DFT results

ScTi2TaO8 (I-4m2) was studied in PBEsol, where its calculated bandgap energy equals 2.80 eV.
Within WC, BaAu2Sn (R-3m) is found to have a calculated bandgap energy of 0.00 eV.
ordered K2S0.5Se0.5 (P4/mmm) was studied in DD-RSH-CAM, where its calculated bandgap energy equals 4.31 eV.
Within PBE0, InTe (R-3m) (-2.4% biaxial strain in the (0001) plane) is found to have a calculated bandgap energy of 1.71 eV. Measurements on unstrained InTe (tetragonal TlSe-type, I4/mcm) find a band gap of 0.4 eV (77 K, scanning tunnelling spectroscopy).
Within evGW@r²SCAN, CaIn2TiO6 (R3) is found to have a calculated bandgap energy of 4.83 eV.
YMoN3 (Cmcm) was studied in DD-r²SCANH, where its calculated bandgap energy equals 1.70 eV.
Zr2SiP3 (P-4m2) was studied in HSE06, where its calculated bandgap energy equals 0.00 eV.
Ga3Al2P2Sb3 (R3m) (+4.5% shear deformation between [11-20] and [1-100]) was studied in HSE06, where its calculated bandgap energy equals 0.47 eV.
Zn2Cd3SSe4 (Imm2) (+1.5% equibiaxial strain in (001), other strain components zero) was studied in r2SCAN, where its calculated bandgap energy equals 1.28 eV.
Within HSE06, Cs3HF2 (P-3m1) is found to have a calculated bandgap energy of 4.21 eV.
Within PBEsol, Ga4SnAs2Se (I-42m) (remark: doubtful: the gap is so narrow that the bands may be crossed or inverted) is found to have a calculated bandgap energy of 0.07 eV.
Within GW (G0W0@r²SCAN), Rb2CaCd2Te4 (C2/m) (with the lattice vectors of Cs2CaCd2Te4) is found to have a calculated bandgap energy of 2.65 eV.
Within PBEsol, Mg2InSbO6 (R3) is found to have a calculated bandgap energy of 2.33 eV.
Within HSE06+D3(BJ), InS (C2/m) is found to have a calculated bandgap energy of 1.49 eV. Experimentally, InS (orthorhombic, Pnnm) has a band gap of 1.9 eV.
Within DD-r²SCANH, Fr2ZnCdI6 (P-3m1) (with the lattice vectors of Fr2MgZnI6) is found to have a calculated bandgap energy of 3.92 eV.
Mg2HgZn2S5 (I-4m2) (P = 1.5 GPa) was studied in HSE06, where its calculated bandgap energy equals 2.65 eV.